DFT results

With EAM (force field), we obtain for Ti2MoPt in P4/mmm, no. 123 a modulus of rigidity (Hill average) of 59.09 GPa, a Hill Young's modulus E_H of 159.0 GPa, a single-crystal elastic constant C11 of 217.3 GPa, a single-crystal elastic constant C12 of 145.6 GPa, a single-crystal elastic constant C13 of 152.6 GPa and a single-crystal elastic constant C33 of 208.4 GPa.
Calculations on SrRh4P3 in P4/mmm with MS-PBEl yield a ΔH_f of -0.86 eV atom⁻¹.
Calculations on Pb3ZnHg2Te6 in Cmmm, no. 65 with MACE-MPA-0 (machine-learned potential) yield a modulus of rigidity (Hill average) of 14.50 GPa, a Hill Young's modulus E_H of 38.17 GPa, a Poisson's ratio (Voigt–Reuss–Hill average) of 0.316, a polycrystalline longitudinal sound velocity of 2.597 km s⁻¹, an isotropic aggregate V_S of 1.346 km s⁻¹ and a Debye temperature from elastic wave velocities of 141.2 K.
With PBEsol, we obtain for AgFe2SbTe4 in C2 an average DOS within approximately ±0.4 eV of the Fermi level of 0.951 states/eV per atom, a spin polarization near the Fermi level of -46.92 %, a maximum site-projected spin moment of 2.578 μB and an energy relative to the ordered I-42m structure of -10.08 meV per atom.
With WC, we obtain for Cd4S3Se in P3m1, no. 156 (remark: doubtful: it includes the strain energy of another functional's geometry) a ΔH_f of -0.61 eV atom⁻¹.
With DSH, we obtain for LiCu2InTiSe4 in P-42m, no. 111 a calculated band-gap energy of 2.44 eV.
With WC, we obtain for cubic perovskite BaNbO3 an average DOS within approximately ±0.2 eV of the Fermi level of 0.251 states/eV per atom.
Calculations on BaMg2Si2O7 in C2/c, no. 15 (+1% uniaxial strain along [100]) with PBEsol yield a calculated band-gap energy of 4.64 eV.
In the lab, CO2 (alpha-CO2 (cubic), Pa-3) shows a highest zone-centre phonon of 2344 cm⁻¹ (film, 65 K, infrared transmission spectroscopy). Calculations on CO2 in P42/mnm with vdW-DF3-opt1 (remark: without LO-TO splitting) yield an ω_max(Γ) of 2324 1/cm.
With PET-MAD-S 1.6 (machine-learned potential), we obtain for Zr3NiO in Cmcm (+1% uniaxial strain along [100]) a strain energy per atom of 0.861 meV per atom and a tension-positive uniaxial stress of 1.723 GPa.
With MACE-MPA-0+D3(BJ) (machine-learned potential), we obtain for beta-oxygen an average volume per atom of 20.2 A^3/atom.
With HSE06, we obtain for Cd5Mg3S7Te in Cm a calculated smallest valence-to-conduction band gap at the same k-point of 2.379 eV.
With r2SCAN+D3(BJ), we obtain for C3F3BrN2S3 in P21/m an average volume per atom of 18.3 A^3/atom.
With HSE06, we obtain for SrCd3Al2 in P6/mmm, no. 191 a single-crystal elastic constant C33 of 104.6 GPa, a single-crystal elastic constant C44 of 19.75 GPa, a Poisson's ratio (Voigt–Reuss–Hill average) of 0.273, a polycrystalline longitudinal sound velocity of 3.771 km s⁻¹, an isotropic aggregate V_S of 2.107 km s⁻¹ and a Debye temperature from elastic wave velocities of 242.4 K.
With PBEsol, we obtain for MgZrCoIn in P42/mmc, no. 131 a magnetic moment per atom of 0.04 μB/atom.
Calculations on SrMoFeP2 in I-4m2, no. 119 with LDA (remark: doubtful: it relaxed to a cell whose proportions differ from the given one's by over 8%) yield an average volume per atom of 17.2 A^3/atom.
Calculations on PtCu6Ge in P-6m2, no. 187 with SevenNet-l3i5 (machine-learned potential) yield an average volume per atom of 12.9 A^3/atom.
With HSE06, we obtain for Sn7S6Se in R-3 (+2.25% biaxial strain in the (11-20) plane) a calculated band-gap energy of 0.00 eV.
With HSE06, we obtain for GaBr2I in P63/mmc, no. 194 a calculated smallest valence-to-conduction band gap at the same k-point of 2.420 eV, a single-crystal elastic constant C11 of 9.80 GPa, a single-crystal elastic constant C12 of 6.87 GPa, a single-crystal elastic constant C13 of 12.90 GPa, a single-crystal elastic constant C33 of 34.29 GPa and a single-crystal elastic constant C44 of -0.18 GPa.
With r2SCAN, we obtain for Hg3S2Se in R3m, no. 160 a modulus of rigidity (Hill average) of 14.01 GPa, a Hill Young's modulus E_H of 38.73 GPa, a single-crystal elastic constant C11 of 75.03 GPa, a single-crystal elastic constant C12 of 48.47 GPa, a single-crystal elastic constant C13 of 40.40 GPa and a single-crystal elastic constant C33 of 86.45 GPa.
Calculations on In2AlBSb4 in Amm2, no. 38 with PBEsol yield a reflectance (589 nm) of 42.54 %, an index of refraction n for 589 nm light of 4.326, an absorption index k at 589 nm of 1.323, an index of refraction n for 193 nm light of 0.775 and an absorption index k at 193 nm of 2.213.
With rVV10, we obtain for C5H12Cl2N2Pd in P212121, no. 19 (remark: doubtful: the cell isn't fully relaxed) a calculated smallest valence-to-conduction band gap at the same k-point of 1.983 eV.
With PBEsol, we obtain for Ga2Al2BAs5 in P1 (P1 order with 63% unlike pairs) (remark: doubtful: it relaxed to a cell whose proportions differ from the given one's by over 8%) a ΔH_f of -0.21 eV atom⁻¹.
Calculations on Zr2SiC in P63/mmc, no. 194 with PBEsol yield an average volume per atom of 15.8 A^3/atom.